First-principles data

With vdW-DF-C09, we obtain for SrTiO2 (R3m) a net spin moment of 0.24 μ_B/atom. Calculations on PtCo2Si3 (P4/mmm) with r²SCAN yield a net spin moment of 0.27 μ_B/atom. Calculations on NiCo2Rh (No. 123) with WC yield a net spin moment of 1.20 μ_B/atom. Calculations on AlCu3Ni2 (No. 6) (-1.2% biaxial strain in the (001) plane) with GGA-PBE yield a net spin moment of 0.09 μ_B/atom. With SCAN, we obtain for CoPdNi2 (I4/mmm) a net spin moment of 0.96 μ_B/atom. Calculations on Ni8FeMn7 (No. 69) with r2SCAN+rVV10 yield a net spin moment of 2.32 μ_B/atom. Calculations on V2InTlO8 (No. 2) with r²SCAN yield a net spin moment of 0.00 μ_B/atom. With r²SCAN, we obtain for Zr2Fe3Ge (P63/mmc) a net spin moment of 0.76 μ_B/atom. Calculations on Cu2GaVSe4 (I-4) (on the lattice of Cu2GaAlSe4) with PBE+U yield a net spin moment of 0.25 μ_B/atom. Calculations on FeLi2SiO4 (No. 38) with GGA-PBEsol yield a net spin moment of 0.00 μ_B/atom. With GGA-PBE, we obtain for Fe3Se4 (No. 12) (spins alternating (010) planes) a net spin moment of 0.00 μ_B/atom. Experiment gives Fe3Se4 (C2/m) a saturation moment per atom of 0.1286 μB (powder, experimental value quoted from Lambert-Andron 1969). Calculations on Cd3VRhO6 (P-1) with r²SCAN yield a net spin moment of 0.18 μ_B/atom. Calculations on Cu2AlCo (No. 99) (on the lattice of CoNiCu2) with RPBE yield a net spin moment of 0.15 μ_B/atom. With GGA-PBEsol, we obtain for Co3Pt2Pd (P4/mmm) (+1.6% uniaxial strain along [110]) a net spin moment of 1.11 μ_B/atom. With LDA, we obtain for 1T-CrSe2 (+3% uniaxial strain along [11-20], other dimensions held) a net spin moment of 0.75 μ_B/atom. With optB86b-vdW, we obtain for Sn2V (No. 180) a net spin moment of 0.16 μ_B/atom. Calculations on AlCo (No. 198) with GGA-PBE yield a net spin moment of 0.00 μ_B/atom. With GGA-PBE, we obtain for VC (No. 225) (on the lattice of NbC) a net spin moment of 0.00 μ_B/atom. Calculations on Pt3Co3Fe2 (No. 69) (on the lattice of Fe2Co3Ni3) with GGA-PBEsol yield a net spin moment of 1.20 μ_B/atom. With GGA-PBEsol, we obtain for Fe2Ni3Zn (P4/mmm) (remark: doubtful) a net spin moment of 1.08 μ_B/atom. Calculations on RuTiSr2O6 (No. 87) (-1.6% biaxial strain in the (001) plane) with AM05 yield a net spin moment of 0.19 μ_B/atom. With RPBE, we obtain for perovskite NiKF3 a net spin moment of 0.00 μ_B/atom. Calculations on L12-ordered NiPt3 (-0.5% biaxial strain in the (001) plane) with GGA-PBE yield a net spin moment of 0.00 μ_B/atom. Calculations on CoSe (No. 63) (+1% biaxial strain in the (001) plane) with GGA-PBE yield a net spin moment of 0.00 μ_B/atom. Calculations on Ru4GeSi (No. 187) with r²SCAN yield a net spin moment of 0.40 μ_B/atom. Calculations on PbFeNb2O7 (Cmc21) with PBE+U yield a net spin moment of 0.36 μ_B/atom. With GGA-PBEsol, we obtain for NiCoHfSi2 (No. 119) (+1.2% shear strain between [001] and [110]) a net spin moment of 0.09 μ_B/atom. With GGA-PBE, we obtain for filled skutterudite Fe4KSb12 a net spin moment of 0.17 μ_B/atom. With optB88-vdW, we obtain for Re3WSe2Te6 (No. 156) a net spin moment of 0.12 μ_B/atom. With LDA+U, we obtain for Sb2RuCoO6 (No. 99) (at 1 GPa) a net spin moment of 0.34 μ_B/atom. Calculations on Pb2RuNbO6 (P4/mmm) (+2% biaxial strain in the (001) plane) with GGA-PBE yield a net spin moment of 0.11 μ_B/atom. Calculations on fcc Co with optB86b-vdW yield a net spin moment of 1.58 μ_B/atom. As measured, it has a saturation moment per atom of 1.739 μB (fcc).